DFT results

## Ge2V2Te5 (space group P-3m1)
RPBE results
total magnetic moment per atom: 0.46 μB/atom

## ScCl3 (space group R-3), +4.5% biaxial strain in (0001), no Poisson relaxation
r²SCAN+rVV10 results
lowest Γ-point phonon frequency excluding acoustic modes (imaginary reported as negative): 75.83 cm-1

## Ge2SnTiO6 (space group P4/mmm)
vdW-DF-cx results
remark: doubtful: it includes the strain energy of another functional's geometry
ΔHf: -1.74 eV atom⁻¹

## Co2PtPd (space group Cmmm)
EAM (force field) results
bulk modulus: 223 GPa

## CoPd3Ni2 (space group Amm2)
EAM (force field) results
Voigt–Reuss–Hill shear modulus: 47.04 GPa
polycrystalline Young's modulus (Hill): 128.6 GPa
polycrystalline Poisson's ratio ν (Hill average): 0.367
longitudinal acoustic velocity (polycrystalline average): 4.649 km/s
shear sound speed (polycrystalline): 2.130 km/s
Debye temperature (elastic): 302.2 K

## Cu2FCl (space group P4/mmm), under 8 GPa
DFT (PBEsol) results
remark: doubtful
DOS near EF (about ±0.2 eV): 0.038 states/eV per atom

## SiO2 (space group I4/mmm), under biaxial strain of +1.5% in the (001) plane
MACE-MPA-0 (machine-learned potential) results
atomic volume: 18.1 Å³ per atom
experiment: unstrained SiO2 (P3121): volume 12.58 Å³/atom (diffraction)

## Mn2PI (space group P3m1)
rVV10 results
ΔHf: -0.10 eV atom⁻¹

## InGa3N4 (space group Cm), under biaxial strain of -1.5% in the (100) plane
DFT (PBE) results
strain-induced change in total energy: 6.151 meV atom⁻¹
average of the two in-plane principal stresses (tension taken as positive): -5.227 GPa

## MoS2, two-dimensional (2D) nanosheet, in-plane uniaxial ε = +0.8%, ⊥ shortest lattice translation
DFT (PBEsol) results
avg. NN distance rNN: 2.391 Å
thickness t measured between outermost atomic centres: 3.111 Å
shortest center-to-vertex distance in the Mo coordination polyhedron: 2.391 Å
longest center-to-vertex distance in the Mo coordination polyhedron: 2.397 Å
lateral strain ε_lat (in-plane): -0.180 %

## Al2PAs (space group R3m), +2.4% biaxial strain in the (0001) plane
HSE06@PBE results
calculated smallest valence-to-conduction band gap at the same k-point: 2.527 eV

## cubic perovskite BaZrO3, [111] axis strained uniaxially by -1%
DFT (PBEsol) results
strain-induced change in total energy: 1.024 meV atom⁻¹
tension-positive uniaxial stress: -2.244 GPa

## half-Heusler LiZnAs (space group F-43m)
CHGNet 0.3.0 (machine-learned potential) results
Voigt–Reuss–Hill shear modulus: 6.19 GPa
polycrystalline Young's modulus (Hill): 17.72 GPa
elastic stiffness coefficient c11: 62.29 GPa
elastic stiffness coefficient c12: 34.38 GPa
elastic stiffness coefficient c44: 3.33 GPa
polycrystalline Poisson's ratio ν (Hill average): 0.432

## D03 Fe3Ga
DFT (PBEsol) results
total magnetic moment per atom: 1.54 μB/atom

## CrTa (space group Cmmm)
DFT (PBE) results
lowest Γ-point phonon frequency excluding acoustic modes (imaginary reported as negative): 204.5 cm-1

## double perovskite Ba2ScTaO6 (space group Fm-3m), P4/mmm order with 100% unlike pairs
SCAN results
remark: doubtful: it includes the strain energy of another functional's geometry
ΔE vs. Pmm2 order: -65.04 meV atom⁻¹